Computed values

## monoclinic Pb2Cd2HgSe5 in Cm, No. 8
OFR2 results
computed smallest direct gap: 1.118 eV

## TaCoSi in R-3m
hybrid DFT (HSE06) results
computed smallest direct gap: 0.698 eV
hole mass (harmonic mean over directions): 0.641 m_e
shear modulus (Hill average): 107.7 GPa
Young's modulus (Hill average): 274.1 GPa
elastic constant C11: 329.3 GPa
elastic constant C12: 130.0 GPa

## monoclinic OsGaO4 in P2_1/c, No. 14, (100) in-plane biaxial strain of +1%
DFT (r2SCAN) results
lattice constant a: 5.434 Å
lattice constant b: 4.557 Å
lattice constant c: 5.531 Å
density: 8.476 g/cm³
mean distance to the nearest neighbour: 1.944 Å
shortest distance from Os to its first shell of neighbours: 1.931 Å

## tetragonal K2ZrCl4Br2 in I4/m, No. 87
TM results
computed band gap: 3.34 eV

## palmierite-type strontium orthovanadate, under uniaxial strain of +0.75% in the [1-100] direction
MS0 results
computed smallest direct gap: 4.295 eV
lab value: unstrained Sr3V2O8 (R-3m): band gap 3.45 eV (powder, 295 K, UV-visible diffuse reflectance)

## KCrSe2 in R-3m
PET-OMat-S (machine-learned potential) results
volume: 24.0 Å³ per atom

## cubic VIr3 in Pm-3m, No. 221, at 2 GPa
HISS+SOC results
computed band gap: 0.00 eV

## rhombohedral Al7P4Sb3 in R3, No. 146, (11-20) in-plane biaxial strain of -3%, no out-of-plane cell relaxation
SG4 results
mean electron effective mass: 0.29 electron masses

## tetragonal AgAlSiS4 in I-4, No. 82
hybrid DFT (HSE06) results
volume: 22.3 Å³ per atom

## orthorhombic CoNi3 in Pmmn, No. 59
PBEsol+DMFT results
largest lasting moment of a d shell in the paramagnet: 1.214 μB
largest instantaneous moment of a d shell: 1.729 μB
mass enhancement of the quasiparticles: 2.487

## Be2C in Fm-3m
sX-LDA results
computed smallest direct gap: 4.872 eV

## rhombohedral Al6MoO12 in R-3, No. 148
DFT (r2SCAN) results
remark: doubtful
mean electron effective mass: 6.67 electron masses

## triclinic C28H12F4N4O2S2 in P-1, No. 2
HSEsol results
remark: doubtful
mean electron effective mass: 2.29 electron masses

## orthorhombic CsUZrTe5 in Pmma, No. 51, +0.75% shear, axes [001] and [010]
PBEsol+D3(BJ)-ATM results
remark: doubtful
net magnetic moment: 0.21 μB per atom

## MnCoPtAl in F-43m, +1% biaxial strain in the (110) plane, other dimensions held
DFT-PBEsol results
orbital moment of the most magnetic element: 0.028 μB
energy relative to the unstrained cell: 3.587 meV/atom
mean in-plane stress, positive in tension: 4.479 GPa

## Nb4O5 in P42/nmc, -1.6% biaxial strain in the (110) plane
DFT-PBEsol results
computed band gap: 0.00 eV